| compound | space group | system | method | remark | result | experiment |
|---|---|---|---|---|---|---|
| CdZnTe2 | P3m1 | -0.8% biaxial strain in the (0001) plane | DFT (PBE) | - | directional harmonic mean hole mass ⟨1/mh*⟩⁻¹ 0.186 m_e; energy difference ΔE with respect to the unstrained lattice 1.059 meV per atom; direction-averaged in-plane stress σip (positive for tension) -0.627 GPa | - |
| c-boron nitride | - | -3% [111] uniaxial strain | GFN1-xTB (tight binding) | without LO-TO splitting | ω_max(Γ) 1083 cm^-1 | unstrained BN (zinc blende, F-43m): highest zone-centre phonon 1055 cm⁻¹ (UV Raman) |
| Zn2Al5 | C2/m | (001)-plane biaxial strain: +3% | MACE-MPA-0 (machine-learned potential) | - | energy difference ΔE with respect to the unstrained lattice 6.985 meV per atom; direction-averaged in-plane stress σip (positive for tension) 2.222 GPa | - |
| Rb2CrF6 | Fm-3m | (001)-plane biaxial strain: +3% | revTPSS | doubtful: the average over energy may be far from the value at the Fermi level itself, and can even change the other way | average DOS within approximately ±0.2 eV of the Fermi level 0.693 states/eV per atom | - |